| Compound | Space group | observed | Theory | Remark | Result |
|---|---|---|---|---|---|
| Fe₃Al₂Si₃ | No. 2 | - | r2SCAN | - | density 5.31 g/cm³; energy above competing phases -14 meV/atom; cohesive energy 4.69 eV/atom |
| Zn₂Mo₃O₈ | No. 186 | band gap 1.75 eV (polar hexagonal A2Mo3O8 (kamiokite type), single crystal, optical transmittance) | G0W0 with the Bethe-Salpeter equation (from r2SCAN) | - | computed optical gap by G0W0 and the Bethe-Salpeter equation 1.97 eV; energy of the lowest direct exciton by G0W0 and the Bethe-Salpeter equation 2.00 eV; computed binding energy of the exciton that the optical gap counts 0.93 eV |
| CuZn₂AlS₄ | No. 121 | - | the RPA on the bulk modulus (on r2SCAN's orbitals) | - | bulk modulus by the RPA 79.3 GPa |
| Ti₂NbSi(130) slab | No. 63 | - | r2SCAN | - | surface energy 2.2 J/m2 |
| bixbyite-type thulium(III) sulfide | - | - | derived from DFT (r2SCAN) | 4f levels left out | band gap of the r2SCAN run from which G0W0 starts 2.64 eV |
| TaMoB₂ | No. 38 | - | the RPA on a reaction (on r2SCAN's orbitals) | - | energy given off on taking up N2 by the RPA 3.65 eV per molecule |
| Cs₂SnGe₃O₉ | No. 176 | volume 16.06 Å³/atom (diffraction) | HSE06 | - | volume 16 Å³/atom |
| SrAg₂Se₂ | No. 164 | - | AFQMC on cohesion (against r2SCAN) | - | correction by AFQMC to the cohesive energy -0.05 eV per atom |
| W₃O₈(100) slab | No. 65 | - | r2SCAN | - | surface energy 0.6 J/m2 |
| Pb2TeSe | R-3m | PbSe0.5Te0.5 (alloy, Fm-3m): band gap 0.3 eV (300 K, optical gap) | HSE06 | - | computed least direct gap 1.00 eV |
| CsCuO2 | Cmcm | - | r2SCAN | - | density 4.33 g/cm³; energy above competing phases -76 meV/atom; cohesive energy 3.71 eV/atom |
| AgHg2GaS4 | I-42m | - | r2SCAN | the crystal is unstable | energy to give off solid S 0.41 eV per S atom |
| orthorhombic perovskite calcium titanate | - | smallest direct gap 3.5 eV (orthorhombic perovskite, Gamma-Gamma, approximate), density 4.03 g/cm³ (perovskite, 293 K) | HSE06 | - | computed least direct gap 3.95 eV; density 4.08 g/cm³; energy above competing phases -16 meV/atom |
| Sc₃MgC₄(110) slab | No. 71 | - | r2SCAN | - | surface energy 1.5 J/m2 |
| zircon-type ZrSiO₄ | - | - | HSE06 | - | computed least direct gap 6.73 eV |
| ZrNF | P21/c | - | HSE06 | - | computed band gap 3.3 eV |
| NaInS₂ | No. 166 | - | AFQMC on cohesion (against r2SCAN) | - | correction by AFQMC to the cohesive energy 0.11 eV per atom |
| CoGa₂O₄ (cobalt gallate) | No. 227 | - | r2SCAN+U | - | bulk modulus 197 GPa |
| BeSnN₂ | No. 122 | - | AFQMC on cohesion (with the RPA's size correction) | - | cohesive energy by AFQMC 4.625 eV per atom; share of the cohesive energy that comes from correlation 47 % |
| Ba2AsCl | R-3m | - | HSE06 | - | computed least direct gap 1.73 eV |
| CrF₃ (chromium(III) fluoride) | No. 167 | - | r2SCAN+U | - | energy to give off F2 8.12 eV per molecule; mass that the first step gives off as F2 52.3 % |
| LiAg₄F₅ | No. 79 | - | HSE06 | - | computed band gap 1.7 eV |
| Ti₆AuSb | No. 200 | - | r2SCAN | - | volume 17 Å³/atom |
| Zr₂CuGe₄(171) slab | No. 63 | - | r2SCAN | - | work function 4.4 eV |